DFT results

1. Sr2Cr3As2O2 (I-4m2, tetragonal), P = 12 GPa: LDA+U total magnetic moment per atom 0.34 Bohr magnetons per atom
2. Ruddlesden-Popper distrontium titanate, +1.5% (110) biaxial strain, out-of-plane dimension fixed: rigid-ion Morse (force field) (remark: without LO-TO splitting) ω_max(Γ) 676 cm⁻¹ [experiment: unstrained Sr2TiO4 (I4/mmm): highest zone-centre phonon 578 cm⁻¹ (powder, Raman)]
3. RhAl3 (Pm-3n, cubic): DFT-PBEsol (remark: without LO-TO splitting) ω_max(Γ) 577 cm⁻¹
4. TaNb2Mn3Co3Ga3 (Imm2, orthorhombic): DFT-PBEsol N(E) within ~0.4 eV of EF 0.564 states/eV per atom, polycrystalline shear modulus in the Voigt-Reuss-Hill approximation 110.1 GPa, Young's modulus (Voigt–Reuss–Hill average) 284.7 GPa, highest Γ-point phonon frequency of the simulation cell 288.9 cm⁻¹, TaMnCoGa–NbMnCoGa mixing energy (F-43m endmembers as reference) -0.223 meV atom⁻¹, ν_VRH 0.293
5. SrMnCoP2 (I-4m2, tetragonal): hybrid DFT (HSE06) V/N 16.2 A^3/atom
6. SrMn2Sn2 (I4/mmm, tetragonal): DFT-PBEsol (remark: without LO-TO splitting) ω_max(Γ) 219 cm⁻¹
7. Ge5Si2C (P3m1, trigonal), +0.75% uniaxial deformation along [11-20]: HISS V/N 19.0 A^3/atom
8. PdTeSe (Pmn2_1, orthorhombic): SG4 N(E) within ~0.2 eV of EF 0.526 states/eV per atom
9. MgCdZnSe3 (R3m, rhombohedral): hybrid DFT (HSE06) formation energy -1.00 eV per atom
10. elemental fluorine (F) (Cmce, orthorhombic), P = 1 GPa: rVV10 V/N 12.3 A^3/atom
11. distrontium copper trioxide (Sr2CuO3) (Immm, orthorhombic): hybrid DFT (HSE06) V/N 14.5 A^3/atom [experiment: volume 14.54 Å³/atom (diffraction)]
12. barium dioxide (BaO2) (Cmcm, orthorhombic), uniaxial ε_[010] = -3.6%, ε⊥ = 0: GAM (remark: doubtful: it relaxed to a cell whose proportions differ from the given one's by over 8%; without LO-TO splitting) ω_max(Γ) 852 cm⁻¹ [experiment: unstrained BaO2 (I4/mmm): highest zone-centre phonon 843 cm⁻¹ (powder, Raman)]
13. Ga2AsBi (I-42d): DFT (r2SCAN) lowest optical-branch frequency at the BZ center (negative for an imaginary mode) 49.91 cm⁻¹
14. AlB3P2Bi2 (Cmm2, orthorhombic): DFT (LDA) theoretical electronic band gap 0.00 eV
15. TaGe (Fm-3m, cubic): hybrid DFT (HSE06) N(E) within ~0.2 eV of EF 0.486 states/eV per atom, average band velocity magnitude at EF 7.353 10⁵ m/s
16. Ir2InPb (P4/mmm, tetragonal): MS-PBEl formation energy 0.34 eV per atom